DFT results

The (010) surface of NiCu5 in C2/m (15.1 Å film) was studied in DFT-LDA, where its vacuum work function equals 4.80 eV. Within BLYP, Cd3 Se1 Te2 in P31m is found to have a formation enthalpy of -0.58 eV/atom. HfTaTiRuO8 in P-1 was studied in r2SCAN meta-GGA, where its mean Ru–neighbor distance (6 nearest neighbors) equals 2.063 angstrom. A nanosheet of Mo1 S1 Se2 Te3 W2 was studied in r2SCAN meta-GGA, where its avg. NN distance r$_{NN}$ equals 2.553 angstrom, its thickness excluding van der Waals radii equals 3.778 angstrom, its a-axis length equals 3.416 angstrom, its b equals 17.67 angstrom, its mean S–neighbor distance (3 nearest neighbors) equals 2.417 angstrom and its mean Te–neighbor distance (3 nearest neighbors) equals 2.724 angstrom. Within DFT (PBE), the (010) surface plane of Ge1 Nb1 Si1 Ti1 in Cm (t$_{film}$ = 3.6 Å) is found to have a vacuum work function of 3.94 eV. Within HSE06@PBE, Zn substituting for Cd in CdCl2 in C2/m (1 in 12) is found to have a calculated largest spacing between adjacent energy levels near the Fermi level of 4.789 eV and a calculated highest occupied to lowest unoccupied eigenvalue gap of 4.789 eV. Measurements on undoped CdCl2 (phase not stated) find a band gap of 6.7 eV (35 K, approximate, onset of interband transition above exciton peak, reflectance). Within SevenNet-l3i5 (machine-learned potential), magnesium cadmium zinc oxide (MgCdZn$_{6}$O$_{8}$) in Cm is found to have a G$_{H}$ of 35.56 GPa, a Young's modulus (Voigt–Reuss–Hill average) of 97.18 GPa, a highest phonon frequency at q = 0 for the cell used in the calculation of 528.0 1/cm and an enthalpy of mixing ΔH$_{mix}$ from the Pm end members MgZn$_{3}$O$_{4}$ and CdZn$_{3}$O$_{4}$ of 3.376 meV per atom. Within HSE06@PBE, AgAu3As4O12 in C2 is found to have a calculated energy band gap of 2.87 eV. Within rSCAN, Al substituting for Si in stishovite (SiO2) in P42/mnm (12.5% Al) is found to have a calculated largest spacing between adjacent energy levels near the Fermi level of 5.967 eV and a calculated highest occupied to lowest unoccupied eigenvalue gap of 0.000 eV. Experiment gives undoped SiO2 (P42/mnm) an optical gap of 8.75 eV (single crystal, 290 K, optical absorption threshold). Within r2SCAN meta-GGA, a neutral Ir-site vacancy in RuIrCo intermetallic in P3m1 (27-atom cell, chemical potentials of the pure elements) (remark: doubtful: it includes the strain energy of another functional's geometry) is found to have an E$_{f}$ of 1.83 eV. LaYSc2O6 in Cm was studied in DFT-LDA, where its m$_{h}$* (harmonic average over directions) equals 1.770 m_0. The (110) surface plane of O2 S1 Zn3 in Cmc2$_{1}$ (t$_{film}$ = 15.3 Å) was studied in HSE06@PBE, where its E$_{vac}$ − E$_{CBM}$ equals 4.43 eV.